W4Zr9B [No. 194] was studied in r²SCAN, where its bulk modulus B0 equals 143 GPa.
Within r²SCAN, AlGa2Ho6 [No. 71] is found to have a bulk modulus B0 of 59 GPa.
Within r2SCAN+D4, SiSe [Pnma] is found to have a bulk modulus B0 of 24 GPa.
In2RuY [No. 63] was studied in r²SCAN, where its bulk modulus B0 equals 93 GPa.
BiBa3O [No. 221] was studied in r2SCAN+rVV10, where its bulk modulus B0 equals 43 GPa.
Within r²SCAN, Lu8CoGe3O20 [P1] is found to have a bulk modulus B0 of 84 GPa.
ZrPtAl [P-62m] was studied in r²SCAN, where its bulk modulus B0 equals 166 GPa.
TbTaO4 [C2/c] was studied in r²SCAN, where its bulk modulus B0 equals 166 GPa.
CuBa2Si [No. 38] was studied in r²SCAN, where its bulk modulus B0 equals 33 GPa.
Within r²SCAN, YAlO3 [P63cm] is found to have a bulk modulus B0 of 181 GPa. Experimentally, YAlO3 (Pnma) has a bulk modulus of 204 GPa (room-temperature measured value quoted from Poirier).
TlVO3 [Pbcm] was studied in r2SCAN+rVV10, where its bulk modulus B0 equals 41 GPa.
Within r²SCAN, CdCu2 Laves phase [No. 194] is found to have a bulk modulus B0 of 118 GPa.
Within r²SCAN, Co4SmB [No. 191] is found to have a bulk modulus B0 of 162 GPa.
Al6MoTi [No. 123] was studied in r²SCAN, where its bulk modulus B0 equals 134 GPa.
Within r2SCAN+rVV10, Bi3Ca4 [No. 220] is found to have a bulk modulus B0 of 39 GPa.
Within r²SCAN, Ta2HfSi6 [No. 21] is found to have a bulk modulus B0 of 178 GPa.